Computed values

Co4Zn3 (space group I4/mmm) by r²SCAN → d(log moment)/d(log volume) 0.56, bulk modulus (K) 150 GPa
Eu5V3O7S6 (space group Pmmn) by r²SCAN → net magnetization 1.62 Bohr magnetons per atom
In5MgSn2 (space group Pbam) by r²SCAN → electron occupation of the 5p subshell per tin atom 2.5, centroid of the occupied Sn 5p PDOS (EF = 0) -3.00 eV
Co2AlB2 (space group P4/mbm) by r²SCAN → cell volume per atom 8.6 Å³ per atom
Ag2F8P (space group P-3m1) by r²SCAN → distance between the nearest phosphorus and fluorine atoms 1.61 angstrom, distance between the nearest silver and fluorine atoms 2.10 angstrom
BaIn2Se4 (space group Fddd) by HSE06 → calculated E_gap 2.67 eV [measured: band gap 2.62 eV (single crystal, 11 K, optical energy gap)]
CCuK2O7P (space group P-1) by r²SCAN → net magnetization 0.00 Bohr magnetons per atom
Ba4FeO12Pu3 (space group P-1) by r2SCAN+U → magnitude of the Fe spin magnetic moment with spin-orbit coupling 3.39 Bohr magnetons, total spin magnetization with SOC 13.51 μB per formula unit
Ag2F8HfK (space group P-1) by r²SCAN → magnitude of the Ag spin magnetic moment with spin-orbit coupling 0.29 Bohr magnetons
Mg5Ti (space group Pmma) by r²SCAN → ρλ along the worst axis 38.4 ×10⁻¹⁶ Ω m²
Fe4Sb12Sr (space group Im-3), Mössbauer signal from 121Sb nuclei by r²SCAN → δ(Sb) relative to InSb -0.64 mm/s, e²qQ for Sb 7.72 mm/s, Sb-site Vzz -17.6 ×10²¹ V/m², asymmetry parameter of the electric field gradient at Sb 0.40
Au2Mg3PdY3 (space group P-62m) by r²SCAN → cell volume per atom 22.3 Å³ per atom
Pd9SbSi2 (space group P4/mmm) by r²SCAN → imaginary part of the interband dielectric function at 0.5 eV 30, imaginary part of the interband dielectric function at 0.75 eV 24, imaginary part of the interband dielectric function at 1 eV 26, imaginary part of the interband dielectric function at 1.25 eV 41, imaginary part of the interband dielectric function at 1.5 eV 52, imaginary part of the interband dielectric function at 2 eV 35
LaRhAl4Ge2 (space group P4/mmm) by r²SCAN → average net Bader charge per La atom 1.44 e, average net Bader charge per Rh atom -4.46 e, average net Bader charge per Al atom 1.69 e, average net Bader charge per Ge atom -1.86 e
BaZnGa6 (space group P4/mmm) by r²SCAN → R at λ = 450 nm 62 %, R at λ = 550 nm 60 %, R at λ = 633 nm 61 %, R at λ = 650 nm 60 %
C16H12F5NO2 (space group P21) by HSE06 → calculated lowest direct bandgap 3.84 eV, calculated Eg^SOC 3.84 eV